According to DFT (LDA), the (100) face of AlGaN$_{2}$ (Pmn2$_{1}$) (slab thickness = 7.9 Å) has an electron affinity χ of 3.80 eV.
According to HSE06@PBE, a two-dimensional (2D) nanosheet of Ga$_{2}$Te$_{2}$ClI (P2/m) (3L) has a calculated minimum vertical band gap of 2.461 eV.
At the PET-OMat-S (machine-learned potential) level, a neutral Hf vacancy in HfSiC2 (P63mc) (32-atom cell, from the pure elements) shows an energy of formation of 7.40 eV.
At the rev-vdW-DF2 level, ordered WTe0.5S0.5Se (No. 6) shows a ΔE$_{mix}$ vs. Pm WSSe and Pm WTeSe of 12.46 meV/atom.
According to SevenNet-0 (machine-learned potential), titanium dioxide (P4$_{2}$/nmc) has a volume of 10.1 Å³ per atom. Experiment gives TiO2 (P42/mnm) a volume of 10.40 Å³/atom (diffraction).
At the DFT (PBEsol) level, the (010) face of PdPtSi$_{2}$ (P2$_{1}$/m) (slab thickness = 3.6 Å) shows a ⟨d$_{NN}$⟩ of 2.402 Å, a distance between the top and bottom atomic planes of the slab of 2.570 Å and a minimum interatomic distance of 2.393 Å.
At the RPBE level, the (0001) face of sodium (P6$_{3}$/mmc) (slab thickness = 15.5 Å) (remark: doubtful: it includes the strain energy of another functional's geometry) shows a surface energy σ of 0.20 J/m2. Experiment gives Na (Im-3m) a mean surface energy of 0.28 J/m².
At the DFT (LDA) level, the (100) surface of perovskite MgGeO3 (Pnma) (10.3 Å film) shows an electron affinity χ of 4.62 eV.
At the DFT (PBE) level, monoclinic cobalt monogermanide shows a volume of 13.4 Å³ per atom.
According to DFT (r2SCAN), the (11-20) surface of Ti2CN (R-3m) (6.0 Å film) has a ⟨d$_{NN}$⟩ of 1.995 Å, a distance between the top and bottom atomic planes of the slab of 4.566 Å and a minimum interatomic distance of 1.967 Å.
According to DFT (PBEsol), the (010) face of Bi$_{4}$PO$_{4}$Cl (C2/m) (slab thickness = 3.8 Å) has a surface energy σ of 0.47 J/m2.
According to DFT (PBEsol), the (11-20) face of ZnMgSe$_{2}$ (R3m) (slab thickness = 12.2 Å) has a ⟨d$_{NN}$⟩ of 2.445 Å, a distance between the top and bottom atomic planes of the slab of 10.80 Å and a minimum interatomic distance of 2.371 Å.
At the r2SCAN+rVV10 level, a two-dimensional (2D) nanosheet of PtTaHfSe$_{6}$ (Cm) (1L) (remark: doubtful) shows a density of states within about 0.2 eV of the Fermi energy of 0.413 states/eV per atom.
According to DFT (PBE), the (11-20) face of Sn$_{2}$CuAu (P-3m1) (slab thickness = 6.5 Å) has an E$_{vac}$ − E$_{F}$ of 4.33 eV.
At the r2SCAN+rVV10 level, a substitutional As impurity at the S site ($\mathrm{As_{S}}$) (next to 3 Zr) in PtZrS$_{2}$Se$_{2}$ (P3m1) (1 of 8 replaced) shows a density of states within about 0.4 eV of the Fermi energy of 0.176 states/eV per atom.
At the TPSS level, PtPdSe$_{2}$S$_{2}$ (P-1) (remark: doubtful: it includes the strain energy of another functional's geometry) shows a ΔE$_{mix}$ vs. P21/c PdSeS and P21/c PtSeS of 0.353 meV/atom.
At the DFT (LDA) level, the (100) surface of KGaF4 (I-4m2) (14.9 Å film) (remark: doubtful: the result may owe much to the strain of another method's geometry) shows a calculated bandgap energy of 4.43 eV.
At the DFT (PBEsol) level, a substitutional Au impurity at the Ag site ($\mathrm{Au_{Ag}}$) in B11 AgZr (P4/nmm) (1 of 16 replaced) shows a substitutional energy of -0.90 eV.
At the DFT (PBEsol) level, a substitutional Cl impurity at the O site ($\mathrm{Cl_{O}}$) in sinoite (disilicon dinitride oxide) (1 of 6 replaced) shows a net μ$_{spin}$ per cell of 0.999 Bohr magnetons and a maximum local spin moment of 0.157 Bohr magnetons.
At the PET-OMAD-S (machine-learned potential) level, the neutral vacancy ($\mathrm{V_{Ru}}$) in ruthenium (Fm-3m) (27-site supercell, all Δμ = 0 relative to the elemental phases) shows an energy of formation of 2.72 eV.
At the SevenNet-l3i5+D3(BJ) (machine-learned potential) level, a neutral In-on-Ga antisite defect ($\mathrm{In_{Ga}}$) in GaIn$_{3}$Te$_{2}$Se$_{2}$ (P3m1) (32-site supercell, all Δμ = 0 relative to the elemental phases) shows an energy of formation of -0.01 eV.
At the DFT (r2SCAN) level, MoW$_{2}$TaN$_{4}$ (P-3m1) shows a density of states within about 0.4 eV of the Fermi energy of 0.409 states/eV per atom.
At the DFT (LDA) level, a two-dimensional (2D) nanosheet of 1T-titanium diselenide (3L) shows an E$_{vac}$ − E$_{F}$ of 5.63 eV.
According to SCAN, diplatinum silicide (P31m) has a density of states within about 0.4 eV of the Fermi energy of 0.182 states/eV per atom.
At the DFT (PBE) level, Ru substituting for Mo in LiMoN2 (Cm) (under +2% of biaxial strain in the (10-10) plane (on the ordered crystal's own axes), 25% Ru) shows a cell length a of 4.918 Å, a b-axis lattice constant of 2.960 Å, a c of 5.696 Å, an average nearest-neighbor distance at the 6-coordinate dopant site of 2.094 Å and a change in average atomic volume of -1.425 %.
At the DFT (r2SCAN) level, a two-dimensional (2D) nanosheet of Ga$_{2}$TeS shows a cell length a of 3.865 Å, a ⟨d$_{NN}$⟩ of 2.470 Å, a z$_{max}$ − z$_{min}$ of the atomic positions of 4.718 Å and a mean interatomic distance between tellurium and its 3 nearest neighbouring atoms of 2.610 Å.
At the DFT (PBEsol) level, B2 KCl (Pm-3m) shows a cell length a of 3.726 Å, a mass density of 2.393 g/cm³, a ⟨d$_{NN}$⟩ of 3.227 Å and a mean interatomic distance between chlorine and its 8 nearest neighbouring atoms of 3.227 Å. Experiment gives KCl (sylvite, Fm-3m) a density of 2 g/cm³ (specific gravity, rounded).
According to DFT (r2SCAN), the neutral O vacancy ($\mathrm{V_{O}}$) in C-type lanthanum oxide (40-atom supercell, La-rich conditions) has an energy of formation of 0.52 eV.
According to DFT (PBEsol), a substitutional Se impurity at the O site ($\mathrm{Se_{O}}$) (site 4 of 4) in Zn$_{3}$MgO$_{4}$ (P3m1) (1 of 16 replaced) has a substitutional energy of 3.19 eV.
According to DFT (PBEsol), Zr2PbSiO8 (I-4m2) has a mass density of 6.074 g/cm³, a ⟨d$_{NN}$⟩ of 1.883 Å, a cell length a of 6.774 Å, a c of 6.502 Å, a mean interatomic distance between silicon and its 4 nearest neighbouring atoms of 1.659 Å and a mean interatomic distance between lead and its 4 nearest neighbouring atoms of 2.010 Å.
According to DFT (PBEsol), a substitutional Fe impurity at the Co site ($\mathrm{Fe_{Co}}$) (next to 6 Co and 6 Ni) in Cu$_{3}$Ni$_{4}$Co$_{3}$ (P3m1) (x_Fe = 16.7%) has a cell length a of 2.469 Å, a c of 20.25 Å, an average nearest-neighbor distance at the 12-coordinate dopant site of 2.461 Å and a change in average atomic volume of 0.273 %.
At the optB88-vdW level, a substitutional P impurity at the S site ($\mathrm{P_{S}}$) (site 1 of 3) in W$_{2}$S$_{3}$Se (P3m1) (x_P = 16.7%) (remark: doubtful) shows a net μ$_{spin}$ per cell of 0.147 Bohr magnetons and a maximum local spin moment of 0.081 Bohr magnetons.